Calculated properties

HfSb2 (I4/mmm); r2SCAN meta-GGA; phonon-limited resistivity at 300 K 16 μΩ cm
Ni2YLa2 (Cmmm); r2SCAN meta-GGA; phonon-limited resistivity at 300 K 59 μΩ cm
NbHf3CN3 (Immm), on the lattice of Hf3ZrCN3; r2SCAN meta-GGA; phonon-limited resistivity at 300 K 36 μΩ cm
Al2PtMo (P4/mmm); DFT (PBEsol); phonon-limited resistivity at 300 K 23 μΩ cm
AgPdYMg (F-43m); r2SCAN meta-GGA; phonon-limited resistivity at 300 K 23 μΩ cm
AlB2-type ScB2 (P6/mmm); r2SCAN meta-GGA; phonon-limited resistivity at 300 K 9 μΩ cm; vs measured: resistivity 15 μΩ cm (295 K)
Al2MgSi2 (P-3m1); r2SCAN meta-GGA (remark: doubtful); phonon-limited resistivity at 300 K 75 μΩ cm
PtCoSi4 (P4/mmm), at 3 GPa; r2SCAN meta-GGA; phonon-limited resistivity at 300 K 14 μΩ cm
V3NbRu2 (P4/mmm); r2SCAN meta-GGA; phonon-limited resistivity at 300 K 47 μΩ cm
MgScIrRh (F-43m); DFT (PBEsol); phonon-limited resistivity at 300 K 4 μΩ cm
VHfC (Pmn2_1); r2SCAN meta-GGA; phonon-limited resistivity at 300 K 60 μΩ cm
Nb2ZrSi6 (C222); DFT (PBEsol); phonon-limited resistivity at 300 K 16 μΩ cm
Al4IrSrSi2 (P4/mmm), on the lattice of CaIrAl4Si2; r2SCAN meta-GGA; phonon-limited resistivity at 300 K 27 μΩ cm
Pd6Ge2S (P-62m); DFT (PBEsol); phonon-limited resistivity at 300 K 29 μΩ cm
Zr2N (P-31m); DFT (PBEsol); phonon-limited resistivity at 300 K 106 μΩ cm
Y3MgO (Pmmm); r2SCAN meta-GGA; phonon-limited resistivity at 300 K 39 μΩ cm